First-principles data

Fe2P-type Pt₂Ge was studied in PET-MAD (a learned potential that was trained on r²SCAN), at its own relaxed structure and not DFT's, where its volume equals 15.6 Å³ per atom.
HfAu3 [Pmmn] was studied in r²SCAN+D4, where its volume equals 17.8 Å³ per atom.
Within r²SCAN+rVV10, cubic AlN [F4̄3m] is found to have a volume of 10.4 Å³ per atom. In experiments on AlN (P63mc), the volume is 10.43 Å³/atom (diffraction).
Within r²SCAN0, hexagonal Sc₅Pb₃ [P6₃/mcm] is found to have a volume of 24.0 Å³ per atom. In experiments on it, the volume is 23.90 Å³/atom (diffraction).
hexagonal Ti₃AlC₂ [P6₃/mmc] was studied in DFT-PBEsol, where its volume equals 12.4 Å³ per atom.
Within DFT-HSE06, RbSb [P212121] is found to have a volume of 43.8 Å³ per atom. Measurements on it find a volume of 42.17 Å³/atom (diffraction).
fcc Rh was studied in DFT-r2SCAN, where its volume equals 13.7 Å³ per atom. Experimentally, Rh (Fm-3m) has a volume of 13.75 Å³/atom (diffraction).
C15 LuFe2 [Fd-3m] was studied in optB86b-vdW, where its volume equals 14.7 Å³ per atom.
olivine Cd₂GeO₄ was studied in r²SCAN+rVV10, where its volume equals 13.6 Å³ per atom. In experiments on it, the volume is 13.54 Å³/atom (diffraction).
thenardite-type Cd₂SiO₄ was studied in DFT-PBE, where its volume equals 13.0 Å³ per atom.
chalcopyrite CuFeS₂ was studied in revPBE, where its volume equals 18.5 Å³ per atom. In experiments on it, the volume is 18.22 Å³/atom (diffraction).
B2 YIr [Pm-3m] was studied in DFT (LDA), where its volume equals 18.9 Å³ per atom. As measured, it has a volume of 19.65 Å³/atom (diffraction).